First-principles data

r2SCAN predicts that FeP4 (space group C2221) has a lattice constant a of 4.989 Å, a lattice constant b of 10.21 Å, a lattice constant c of 5.530 Å, a density of 4.241 g/cm³, a mean distance to the nearest neighbour of 2.178 Å and a shortest distance between two atoms of 2.157 Å. Experimentally, it has a = 5.005, b = 10.213, c = 5.53 Å (diffraction, on the paper's own axes) and a density of 4.22 g/cm³ (orthorhombic high-pressure (p), 298 K, X-ray density).
r2SCAN gives Pt-site Ag (Ag_Pt) (site 1 of 5) in WPt₁₄Pd (space group P4/mmm) (1/28 substitution) a lattice constant a of 5.583 Å, a lattice constant c of 7.846 Å, a mean distance from the doped site to its 12 nearest neighbours of 2.809 Å and a change in volume per atom of 0.254 %.
r2SCAN predicts that Br-site Se (Se_Br) (next to 3 Sc and 1 Y) in Y₂Sc₂BBr₅ (space group C2/m) (1/15 substitution) has a lattice constant a of 17.09 Å, a lattice constant b of 3.824 Å, a lattice constant c of 8.117 Å, a mean distance from the doped site to its 4 nearest neighbours of 2.783 Å and a change in volume per atom of -0.922 %.
r2SCAN gives Ga-site Zn (Zn_Ga) in Zr₂PdNiCu₂Ga₂ (space group P4̄m2) (1/8 substitution) a lattice constant a of 4.361 Å, a lattice constant c of 6.305 Å, a mean distance from the doped site to its 14 nearest neighbours of 2.871 Å and a change in volume per atom of -0.048 %.
r2SCAN gives YScN₂ (space group P2/m) a lattice constant a of 5.777 Å, a lattice constant b of 3.328 Å and a lattice constant c of 8.146 Å.
r2SCAN gives Sr₂Ir₃Rh (space group R3̄m) a lattice constant a of 5.395 Å, a lattice constant c of 13.62 Å, a density of 12.40 g/cm³, a mean distance to the nearest neighbour of 2.863 Å and a mean distance from Sr to its 16 nearest neighbours of 3.231 Å.
r2SCAN gives Nb-site Ge (Ge_Nb) in A15 Nb₃Pt (1/24 substitution) a lattice constant a of 5.165 Å, a mean distance from the doped site to its 14 nearest neighbours of 3.004 Å and a change in volume per atom of -0.352 %.
r2SCAN gives N-site F (F_N) (site 1 of 2) in Zr₃CN₂ (space group P6̄m2) (1/12 substitution) a lattice constant a of 3.232 Å, a lattice constant c of 16.61 Å, a mean distance from the doped site to its 6 nearest neighbours of 2.434 Å and a change in volume per atom of 0.875 %.
r2SCAN predicts that Ir-site Ag (Ag_Ir) (site 2 of 3) in La₂Ir₄NiGe₃ (space group P4̄m2) (1/12 substitution) has a lattice constant a of 4.228 Å, a lattice constant c of 10.33 Å, a mean distance from the doped site to its 4 nearest neighbours of 2.599 Å and a change in volume per atom of 0.982 %.
r2SCAN gives ScRuFe₂C (space group P4/mmm) a lattice constant a of 3.859 Å and a lattice constant c of 4.124 Å.
rVV10 gives Mo3VS6Se2 (space group P3m1) a lattice constant a of 3.251 Å and a lattice constant c of 24.92 Å.
r2SCAN+rVV10 gives Ta2NbMoTe8 (space group Imm2) a lattice constant a of 3.667 Å, a lattice constant b of 27.34 Å and a lattice constant c of 6.350 Å.
PBEsol gives NiPt (space group I4₁/amd) a lattice constant a of 3.687 Å, a lattice constant c of 7.570 Å, a density of 16.38 g/cm³, a mean distance to the nearest neighbour of 2.607 Å and a shortest distance between two atoms of 2.607 Å.
HSE06 gives Zn₁₀S₂TeSe₇ (space group P1) (two dopants in close proximity) a lattice constant a of 10.64 Å, a lattice constant b of 10.64 Å, a lattice constant c of 10.64 Å and a shortest distance between the two Te atoms of 4.034 Å.
r2SCAN gives InGaAl2N4 (space group P-42c) a lattice constant a of 4.567 Å and a lattice constant c of 9.040 Å.
r2SCAN gives dihafnium silicide (space group P6̄2m) a lattice constant a of 7.262 Å, a lattice constant c of 3.717 Å, a density of 11.30 g/cm³, a mean distance to the nearest neighbour of 2.740 Å and a mean distance from Hf to its 11 nearest neighbours of 3.009 Å. Experimentally, Hf2Si (tetragonal, I4/mcm) has a density of 11.7 g/cm³ (calculated from lattice constants).
r2SCAN gives Pb₃SSe₂ (space group P1̄) a lattice constant a of 4.323 Å, a lattice constant b of 7.479 Å and a lattice constant c of 11.43 Å.
r2SCAN gives Cu₃Sn (space group P6₃/mmc) a lattice constant a of 5.510 Å and a lattice constant c of 4.278 Å.
r2SCAN predicts that YAuSi (space group P6̄2m) has a lattice constant a of 6.994 Å, a lattice constant c of 4.164 Å, a density of 8.866 g/cm³, a mean distance to the nearest neighbour of 2.723 Å and a shortest distance between two atoms of 2.614 Å.
r2SCAN gives SrAg3Ga (space group I4mm) a lattice constant a of 4.775 Å and a lattice constant c of 9.950 Å.
HSE06 predicts that As substituting for V in zircon-type ScVO4 (space group I41/amd) (1 in 8) has a lattice constant a of 6.769 Å, a lattice constant c of 6.100 Å, a mean distance from the doped site to its 4 nearest neighbours of 1.678 Å and a change in volume per atom of -0.154 %.
r2SCAN gives Cd4SSeTe2 (space group Amm2) a lattice constant a of 4.451 Å, a lattice constant b of 8.905 Å and a lattice constant c of 12.50 Å.
r2SCAN predicts that Mg₂Ni₃B (space group R3̄m) has a lattice constant a of 4.835 Å and a lattice constant c of 10.22 Å.
r2SCAN gives Ir-site Co (Co_Ir) (next to 4 Ir and 4 Ni) in La₂Ir₅Ni₅ (space group Pmmm) (1/10 substitution) a lattice constant a of 4.017 Å, a lattice constant b of 5.277 Å, a lattice constant c of 8.829 Å, a mean distance from the doped site to its 8 nearest neighbours of 2.502 Å and a change in volume per atom of -1.333 %.